Computed values

TiO2 (Fd-3m) / PBEsol / theoretical energy band gap 1.8 eV; vs lab value: TiO2 (anatase, I41/amd): band gap 3.2 eV (bulk value)
Ca2N2H (C2/c), on the lattice of Ba2N2H / HISS / theoretical energy band gap 0.0 eV
chalcopyrite AlCuSe2 / HSE06 / theoretical energy band gap 2.3 eV; vs lab value: band gap 2.7 eV (chalcopyrite, 298 K)
BiCaS2Br (C2/m), (010) plane strained biaxially by +3%, remaining dimensions unchanged / RS-DDH+SOC / theoretical energy band gap 2.6 eV
ordered Rb0.5Na0.5O3 (C2/m) / r2SCAN / theoretical energy band gap 0.0 eV
B2NP (P-4m2), pressure: 4 GPa / DD-RSH-CAM / theoretical energy band gap 2.1 eV
W3Cr5 (P4/mmm) / PBEsol+DMFT / theoretical energy band gap 0.0 eV
BeRbCl3 (Cmc21), [001] axis strained uniaxially by +0.8% / HISS / theoretical energy band gap 7.4 eV
ScLi2CsBr6 (R-3) / HSE06 / theoretical energy band gap 4.7 eV
Pt2FeMg (P4/mmm), (001) plane strained biaxially by +1%, remaining dimensions unchanged / revTPSS / theoretical energy band gap 0.0 eV
Pb2BO3Br (P321) / WC / theoretical energy band gap 3.2 eV; vs lab value: band gap 3.33 eV (UV absorption edge)
Ag3BaSi (I4mm) / PBEsol / theoretical energy band gap 0.0 eV
Zr3N4 (R-3m), (0001) plane strained biaxially by +0.8% / TASK / theoretical energy band gap 1.8 eV; vs lab value: unstrained Zr3N4 (cubic (c-Zr3N4), I-43d): band gap 1.6 eV
CuCo2Nb3 (P-3m1) / HSE06 / theoretical energy band gap 0.0 eV
B2 InRh, (110) plane strained biaxially by +0.8% / HISS / theoretical energy band gap 0.0 eV
WC-type MoC, (0001) plane strained biaxially by -1% / PBEsol / theoretical energy band gap 0.0 eV; vs lab value: unstrained MoC (phase not stated): band gap 0 eV (a metal, no gap)
AlYI4 (C2/m) / rVV10 / theoretical energy band gap 0.6 eV
PtLiZn (I4mm) / r2SCAN / theoretical energy band gap 0.0 eV
MoSnS4 (Cm), (100) plane strained biaxially by +4.5%, remaining dimensions unchanged / HSE06 / theoretical energy band gap 0.0 eV
BSi2P (I-42d), pressure: 6 GPa / DD-r²SCANH / theoretical energy band gap 0.9 eV
ZrSe2I2 (C2/m), (001) plane strained biaxially by +2%, remaining dimensions unchanged / evGW@r²SCAN / theoretical energy band gap 2.7 eV
Co3Mo (Pm-3m) / LDA / theoretical energy band gap 0.0 eV
InY5N6 (P2/m), (010) plane strained biaxially by +0.8% / HSE06 / theoretical energy band gap 1.6 eV
Mg4S2SeTe (C2/m) / PBEsol / theoretical energy band gap 0.9 eV
ZrSeH2 (R3m), constrained to the ZrSH2 lattice / HSEsol / theoretical energy band gap 0.7 eV
V3Nb3Pt2 (R32) / r2SCAN / theoretical energy band gap 0.0 eV
Ca2NCl (P63/mmc) / evGW@r²SCAN / theoretical energy band gap 4.5 eV
Lu2SiS (R-3m), constrained to the Sc2SiS lattice / PBEsol / theoretical energy band gap 0.0 eV
SnLa2SrO6 (R-3) / WC / theoretical energy band gap 3.5 eV
GaHfCo2 (P4/mmm), (001) plane strained biaxially by -3% / r²SCAN-L / theoretical energy band gap 0.0 eV
Ga3ZnLa (I4mm) / AM05 / theoretical energy band gap 0.0 eV
SnKFI2 (P21/m), (001) plane strained biaxially by +3% / GW (G0W0@r²SCAN) / theoretical energy band gap 3.9 eV